We ran BLYP on CaMgAu2 intermetallic (R-3m, no. 166) and found that its average DOS within approximately ±0.2 eV of the Fermi level is 0.453 states/eV per atom and its mean magnitude of the group velocity on the Fermi surface is 7.556 10⁵ m/s.
When Si substituting for Sb (site 3 of 3) in In2AsSb (Pm) (1 in 6) is calculated with GGA-PBEsol, the substitutional energy is 0.97 eV.
We ran SevenNet-l3i5+D3(BJ) (machine-learned potential) on a neutral nitrogen vacancy (site 1 of 5) in indium gallium aluminum nitride (InGa3AlN5) (Imm2, no. 44) (50 atoms per supercell, pure elements as reference) and found that its energy of formation is 5.29 eV.
When ZrPt8 intermetallic (I4/mmm, no. 139) is calculated with r²SCAN, the atomic volume is 15.7 Å3/atom.
When a neutral cesium vacancy in cesium zinc arsenide (CsZnAs) (P-6m2, no. 187) (36 atoms per supercell, pure elements as reference) is calculated with HSE (remark: doubtful: it includes the strain energy of another functional's geometry), the energy of formation is 1.72 eV.
We ran HSE on the (110) surface of ordered TiIn0.5Ga0.5 (P4/mmm, no. 123) (6.1 Å thick layer) and found that its WF is 4.19 eV.
We ran PET-MAD-S 1.6 (machine-learned potential) on a neutral antimony antisite on the platinum site in magnesium platinum palladium antimonide (MgPt4PdSb) (P4/mmm, no. 123) (28 atoms per supercell, pure elements as reference) and found that its energy of formation is 0.86 eV.
We ran HSEsol on NbFe2 (Fd-3m) and found that its average DOS within approximately ±0.4 eV of the Fermi level is 0.672 states/eV per atom, its spin polarization P close to the Fermi level is 45.28 % and its largest on-site spin moment is 2.801 μB.
We ran r²SCAN on the (11-20) surface of PbMnTeO6 (P312, no. 149) (10.2 Å thick layer) (remark: not the ground state) and found that its E_vac − E_VBM is 6.61 eV.
When the (100) surface of HfRuPdGa (I-4m2) (10.5 Å film) is calculated with HSE, the theoretical energy band gap is 0.00 eV.
When the (001) surface of titanium vanadium silicide (TiV2Si6) (C222, no. 21) (6.4 Å thick layer) is calculated with r2SCAN+D3(BJ)-ATM, the net magnetic moment μ is 0.35 μ_B/atom.
When the (100) surface of Hg4MgSeTe4 (Imm2, no. 44) (6.8 Å thick layer) is calculated with r²SCAN, the electron affinity χ is 4.05 eV.
We ran r²SCAN on Mo substituting for Cr in Rb3CrO8 (I-42m) (1 in 4) and found that its M_tot per cell is 4 μB and its largest on-site spin moment is 1.129 μB.
We ran r2SCAN+rVV10 on a chromium dopant on a palladium site (site 2 of 3) in vysotskite (PdS) (P4_2/m, no. 84) (substituted fraction x = 1/16) and found that its M_tot per cell is 4 μB and its largest on-site spin moment is 3.424 μB.
We ran GGA-PBEsol on the (100) surface of Rh2LaSbAs (P4/nmm, no. 129) (6.6 Å thick layer) and found that its surface formation energy is 1.27 J/m2.
We ran GGA-PBEsol on tin nickel selenide (SnNi2Se3) (P-3m1, no. 164) and found that its bulk modulus is 69 GPa.
We ran r2SCAN+D3(BJ)-ATM on a neutral germanium antisite on the silicon site in ordered Ge0.9Si0.1 (I-4, no. 82) (40-site supercell) and found that its theoretical width of the largest electronic gap close to EF is 0.561 eV and its theoretical energy of the lowest unoccupied state relative to the highest occupied state is 0.561 eV.
We ran HSE on A-La2O3 and found that its bulk modulus is 123 GPa. Experimentally, it has a bulk modulus of 102 GPa (powder, high-pressure X-ray diffraction).
When As substituting for Bi in Bi4Ge3O12 (I-43d) (1 in 8) is calculated with HSE, the substitutional energy is 0.45 eV.
When ordered GeS0.25Se0.75 (P2_1/m, no. 11) is calculated with r2SCAN+rVV10, the theoretical direct band gap is 1.074 eV.
We ran r²SCAN on the (010) surface of uranium cobalt germanide (UCoGe) (Pnma, no. 62) (6.5 Å thick layer) (remark: doubtful: it includes the strain energy of another functional's geometry) and found that its surface formation energy is 1.44 J/m2.
When the (001) surface of Ca3CrN3 (Cmcm) (10.0 Å film) is calculated with DFT-LDA (remark: doubtful: it includes the strain energy of another functional's geometry), the surface formation energy is 1.12 J/m2.
When Hf2MnO3 (P-62c) is calculated with HSE03 (remark: doubtful), the spin polarization P close to the Fermi level is 52.13 %.
We ran r2SCAN+rVV10 on a freestanding sheet of ScSbSe3 (R3m, no. 160) (1 layer thick) (remark: doubtful) and found that its electron affinity χ is 5.15 eV.
When the (11-20) surface of Y3Sb2S (P-3m1) (12.5 Å film) is calculated with r²SCAN, the surface formation energy is 1.03 J/m2.
We ran HSE on the (100) surface of Au6Cu3Ga2 intermetallic (P-1, no. 2) (13.7 Å thick layer) (remark: doubtful: the cells may differ in a second way, such as a distortion that only some of them made, so their differences needn't come from the stated change) and found that its average DOS within approximately ±0.2 eV of the Fermi level is 0.271 states/eV per atom.
We ran GGA-PBEsol on InGa3Sc2N6 (R3) and found that its CBM effective mass is 0.20 m_e.
We ran HSE on a neutral O vacancy (site 1 of 4) in HfTiGe2O8 (Imm2) (24-atom cell, from the pure elements) and found that its energy of formation is 4.74 eV.
When the (110) surface of HfGeO4 (I4_1/amd, no. 141) (11.8 Å thick layer) is calculated with HSE12s, the electron affinity χ is 3.59 eV.
We ran WC on the (11-20) surface of CoPt2Pd intermetallic (R-3m, no. 166) (8.1 Å thick layer) and found that its net magnetic moment μ is 0.75 μ_B/atom.
When LaPTe (Pnma, no. 62) is calculated with r²SCAN, the atomic volume is 27.7 Å3/atom.
When a slab cut parallel to the (010) plane of cesium platinum oxide (Cs4PtO4) (approximately 13 Å thick, indexed in the unit cell of the ordered structure) is calculated with GGA-PBEsol, the a is 6.608 Å, the lattice parameter b is 10.18 Å, the mean NN distance is 2.320 Å and the thickness excluding van der Waals radii is 12.22 Å.